DFT results

compound & space group & measured & functional & cell volume per atom [A^3/atom] \\
\hline
rhombohedral Be$_{2}$F$_{8}$MoTl & R$\bar{3}$, rhombohedral & - & r2SCAN+U & 14.0 \\
trigonal LiMnNaTe$_{2}$ & P3m1, trigonal & - & r2SCAN+rVV10 & 26.6 \\
orthorhombic barium titanium trisulfide & Pnma, orthorhombic & BaTiS3 (P63/mmc): volume 22.92 Å³/atom (diffraction) & r²SCAN & 22.4 \\
tetragonal B$_{2}$CoNiY & I$\bar{4}$m2, tetragonal & - & r²SCAN & 11.7 \\